{"formula": "zircon-type hafnium orthosilicate", "experiment": "thermal conductivity = 13.3 W/(m K) (polycrystal, 97.6% dense, 303 K, laser flash and hot disk)", "xc": "Boltzmann equation in r2SCAN", "ratio of the best direction's lattice thermal conductivity to the worst's at 300 K by the Boltzmann equation in r2SCAN": 1.15, "lattice thermal conductivity in its worst direction at 300 K by the Boltzmann equation in r2SCAN [W/(m K)]": 19.34, "mean width of the phonons, as a share of their frequency, in r2SCAN at 300 K [%]": 1.0, "mean lattice thermal conductivity at 300 K by the Boltzmann equation in r2SCAN [W/(m K)]": 20.31}
{"formula": "silver indium oxide", "sg": "R-3m, No. 166", "case": "temperature: 300, grain: 50", "xc": "Boltzmann equation in PET-MAD, on a structure that the potential relaxed and DFT didn't", "mean lattice thermal conductivity at 300 K by the Boltzmann equation in a learned potential [W/(m K)]": 15.12, "lattice thermal conductivity in its best direction at 300 K by the Boltzmann equation in a learned potential [W/(m K)]": 18.36, "lattice thermal conductivity in its worst direction at 300 K by the Boltzmann equation in a learned potential [W/(m K)]": 13.50, "ratio of the best direction's lattice thermal conductivity to the worst's at 300 K by the Boltzmann equation in a learned potential": 1.36, "mean lattice thermal conductivity with one isotope of each element at 300 K by the Boltzmann equation in a learned potential [W/(m K)]": 15.20, "mean width of the phonons, as a share of their frequency, at 300 K by the Boltzmann equation in a learned potential [%]": 5.91}
{"formula": "Ta₂O₃F₃", "sg": "C2/c, No. 15", "xc": "r²SCAN", "net magnetic moment [μB/atom]": 0.00}
{"formula": "Mg₄SnW₂O₁₂", "sg": "R-3, No. 148", "case": "temperature: 300", "xc": "Boltzmann equation in r2SCAN", "mean lattice thermal conductivity in r2SCAN at 300 K [W/(m K)]": 7.3, "lattice thermal conductivity in its worst direction at 300 K by the Boltzmann equation in r2SCAN [W/(m K)]": 7.23, "ratio of the best direction's lattice thermal conductivity to the worst's at 300 K by the Boltzmann equation in r2SCAN": 1.02, "mean width of the phonons, as a share of their frequency, at 300 K by the Boltzmann equation in r2SCAN [%]": 1.52, "share of the lattice thermal conductivity that is tunnelling between modes at 300 K by the Boltzmann equation in r2SCAN [%]": 5.95}
{"formula": "ScFe", "sg": "Pm-3m, No. 221", "case": "u: 6.2, double counting: fixed, bands: r2scan, kelvin: 600", "xc": "r2SCAN+DMFT at 600 K with U = 6.2 eV and a fixed double counting", "remark": "with mostly assumed scattering", "paramagnet's electronic thermal conductivity at 600 K by DMFT [W/(m K)]": 37.4}
{"formula": "HfNb₆Mo₅", "sg": "P3m1, No. 156", "xc": "phonons alone in PBEsol, at 300 K", "mean free path of electrons at 300 K [nm]": 6.9}
{"formula": "Cu₃VTeS₃", "sg": "R3m, No. 160", "xc": "r²SCAN", "formation energy [eV/atom]": -0.62}
{"formula": "Ca₂TaSi₆N₁₁", "sg": "P4bm, No. 100", "xc": "r²SCAN", "density [g/cm³]": 4.24, "energy above competing phases [meV/atom]": 117, "cohesive energy [eV/atom]": 5.90}
{"formula": "SrNbO₃", "sg": "Imma, No. 74", "xc": "r²SCAN", "density [g/cm³]": 5.79, "energy above competing phases [meV/atom]": 1, "cohesive energy [eV/atom]": 6.44, "states at Fermi level [per eV per atom]": 0.25}
{"formula": "VOsSb₃", "sg": "P-4c2, No. 116", "xc": "r²SCAN", "remark": "the magnetic order is undecided", "net magnetic moment [μB/atom]": 0.00}
{"formula": "Sc4Se3S", "sg": "P-3m1", "case": "(10-10) surface", "xc": "r²SCAN", "surface energy [J/m2]": 0.79}
{"formula": "Li₂FeRhO₄", "sg": "Imma, No. 74", "case": "gap: HSE06, wavelength: 193, thickness: 500", "xc": "r2SCAN+U", "calculated Kane energy of the transition across the least direct gap [eV]": 0.05}
{"formula": "lutetium tungstate", "sg": "P-42₁m, No. 113", "xc": "r2SCANh", "calculated band gap [eV]": 5.55}
{"formula": "Mn₄Co₈AlSi₃", "sg": "Pm-3m, No. 221", "xc": "r²SCAN", "bulk modulus [GPa]": 229}
{"formula": "mercury(I) molybdate", "sg": "P2/c, No. 13", "xc": "r2SCAN with independent particles and HSE06's gap, at 589 nm", "birefringence at 589 nm, if that lies below the direct gap": 0.434, "refractive index at 589 nm, if that lies below the direct gap": 2.24}
{"formula": "ScNb₃O₆", "sg": "P6₃22, No. 182", "xc": "G0W0@r2SCAN (with r2SCAN's spin-orbit coupling added)", "calculated least direct gap by G0W0 with spin-orbit coupling [eV]": 2.07, "calculated excess of the least direct gap over the band gap by G0W0 with spin-orbit coupling [eV]": 0.00}
{"formula": "2Ha-tantalum(IV) selenide", "xc": "optB86b-vdW", "net magnetic moment [μB/atom]": 0.00}
{"formula": "Mg3Cd3In", "sg": "R3", "case": "start: r²SCAN", "xc": "G0W0@r2SCAN", "lifetime of electrons at 2 eV by G0W0 [fs]": 10.9, "inelastic mean free path of electrons at 2 eV by G0W0 [nm]": 12.2, "lifetime of holes at 2 eV by G0W0 [fs]": 7.6, "inelastic mean free path of holes at 2 eV by G0W0 [nm]": 7.8, "inelastic mean free path of electrons at 5 eV by G0W0 [nm]": 2.7}
{"formula": "BeZn₈As₆", "sg": "Cmm2, No. 35", "case": "temperature: 300", "xc": "Boltzmann equation in the hybrid HSE06", "mean lattice thermal conductivity at 300 K by the Boltzmann equation in HSE06 [W/(m K)]": 1.61, "mean width of the phonons, as a share of their frequency, in HSE06 at 300 K [%]": 5.2, "share of the lattice thermal conductivity that is tunnelling between modes in HSE06 at 300 K [%]": 23}
{"formula": "Sc₄HfN₅", "sg": "Immm, No. 71", "xc": "the Boltzmann equation for a metal (r2SCAN, scaled by Ziman's formula, with PBEsol's spin-orbit correction)", "phonon-limited resistivity at 77 K by Ziman's formula in r2SCAN, with any correction for spin-orbit coupling [μΩ cm]": 0.50}
{"formula": "BaSr2O2(O2)", "sg": "I4/mmm", "xc": "HSE", "calculated least direct gap [eV]": 3.47, "density [g/cm³]": 5.20, "energy above competing phases [meV/atom]": 49}
{"formula": "Cs₂SrGeO₄", "sg": "P2₁/c, No. 14", "case": "temperature: 300", "xc": "Boltzmann equation in the hybrid HSE06", "mean lattice thermal conductivity in HSE06 at 300 K [W/(m K)]": 0.64, "lattice thermal conductivity in its worst direction at 300 K by the Boltzmann equation in HSE06 [W/(m K)]": 0.59, "ratio of the best direction's lattice thermal conductivity to the worst's at 300 K by the Boltzmann equation in HSE06": 1.14, "mean width of the phonons, as a share of their frequency, at 300 K by the Boltzmann equation in HSE06 [%]": 6.90, "share of the lattice thermal conductivity that is tunnelling between modes at 300 K by the Boltzmann equation in HSE06 [%]": 46.47}
{"formula": "Ti₂Co₂SnSe(113) surface", "sg": "P-4m2, No. 115", "case": "without spin polarization", "xc": "r²SCAN", "surface energy [J/m2]": 1.93}
{"formula": "ZrNbO₃N", "sg": "P2₁, No. 4", "xc": "HSE", "electronic permittivity": 6.07, "lowest optical vibration at Γ [cm⁻¹]": 137, "highest vibration at Γ, with the longitudinal shift [cm⁻¹]": 822}